## D023-Ga₃Zr
LDA results
remark: doubtful: it includes the strain energy of another functional's geometry
E_form: -0.56 eV/atom

## Ti₂ZrSr₃O₉ (No. 123)
r2SCAN results
unit cell dimension a: 4.011 angstrom
cell parameter along the c axis: 11.94 angstrom
ρ: 5.133 g/cm³
mean nearest-neighbour (NN) spacing: 2.130 angstrom
shortest center-to-vertex distance in the Ti coordination polyhedron: 1.917 angstrom
longest Ti bond length in the first coordination shell: 2.006 angstrom

## CdI2, sheet
revPBE+D3(BJ) results
VBM depth below vacuum: 6.19 eV

## CuCl₂ (cupric chloride) (No. 14)
PBE+D3(BJ) results
E_form: -0.51 eV/atom
measured: CuCl2 (C2/m): formation enthalpy = -220.1 kJ/mol (298 K)

## Bi₂Hg₃ (No. 224)
PBE results
electronic density of states near the Fermi level (within about 0.2 eV): 0.620 states/eV per atom

## YAlO3 (R32), -1% uniaxial strain along [0001]
LDA results
computed band gap: 4.01 eV

## Zn₂MgBe₂O₅ (No. 8), +3% biaxial strain in the (001) plane
GLLB-SC results
remark: doubtful
direction-averaged hole mass m_h (harmonic mean): 2.079 m0

## ordered CdSe₀.₂₅Te₀.₇₅ (No. 166)
PBEsol results
E_form: -0.30 eV/atom

## Hf3NbO8 (Amm2)
PET-OMat-S (machine-learned potential) results
lowest ω_opt(Γ) (< 0 if imaginary): 83.04 cm-1

## ordered Mg₀.₅Zn₀.₅CoF₅ (No. 5)
SevenNet-0 (machine-learned potential) results
volume per atom: 12.6 A^3/atom

## HoMnAl4 (Cmcm)
PBE results
unit cell dimension a: 4.098 angstrom
lattice parameter b: 15.86 angstrom
cell parameter along the c axis: 6.578 angstrom

## LuS₂ (No. 129)
PBEsol results
E_form: -1.68 eV/atom

## ordered Ga₁.₅Al₀.₅O₃ (No. 8), +1.5% uniaxial strain along [001]
PBE results
unit cell dimension a: 12.29 angstrom
lattice parameter b: 3.058 angstrom
cell parameter along the c axis: 5.913 angstrom
ρ: 5.118 g/cm³
mean nearest-neighbour (NN) spacing: 1.857 angstrom
shortest center-to-vertex distance in the Ga coordination polyhedron: 1.845 angstrom

## SnSrS₃ (No. 194)
PBE results
E_form: -0.90 eV/atom

## ordered W₀.₇₅Mo₀.₂₅Te₂ (No. 6), +3% biaxial strain in the (001) plane, other dimensions held
PBE+D3(BJ) results
mean nearest-neighbour (NN) spacing: 2.759 angstrom
shortest center-to-vertex distance in the W coordination polyhedron: 2.712 angstrom
longest W bond length in the first coordination shell: 2.935 angstrom

## Hg₃STe₂ (No. 164)
MACE-MPA-0 (machine-learned potential) results
volume per atom: 27.0 A^3/atom

## ZnCd₂Se₃ (No. 119)
SevenNet-l3i5 (machine-learned potential) results
elastic stiffness c44: 21.81 GPa
Poisson's ratio from the Hill-averaged bulk and shear moduli: 0.350
longitudinal sound speed in the polycrystalline material: 3.638 km s⁻¹
transverse elastic wave velocity in the polycrystal: 1.748 km s⁻¹
Debye temperature from elastic wave velocities: 193.3 K

## ordered GaP₀.₅As₀.₅ (No. 216)
rev-vdW-DF2 results
remark: doubtful: it includes the strain energy of another functional's geometry
ΔE relative to the P4̄m2 configuration: 2.006 meV atom⁻¹

## NbTl₃S₂Se₂ (No. 42), -3.6% biaxial strain in the (001) plane
HSE06@PBE results
computed band gap: 1.99 eV

## Zr3HfO8 (P-4m2), +0.75% biaxial strain in the (001) plane
MACE-MPA-0 (machine-learned potential) results
remark: without LO-TO splitting
top zone-centre optical mode: 652 cm-1

## PbPdK₂O₄ (No. 119), on the lattice of Ag2PdPbO4
PBEsol results
electronic density of states near the Fermi level (within about 0.2 eV): 0.287 states/eV per atom

## CuCo (No. 187)
LDA results
remark: doubtful: it includes the strain energy of another functional's geometry
E_form: 0.17 eV/atom

## 3C-carborundum, +0.5% biaxial strain in the (111) plane
GFN1-xTB (tight binding) results
volume per atom: 11.4 A^3/atom
measured: unstrained SiC (F-43m): volume = 10.35 Å³/atom (diffraction)

## ordered Hf₀.₇₅Ti₀.₂₅O₂ (No. 38)
PBEsol results
computed band gap: 2.81 eV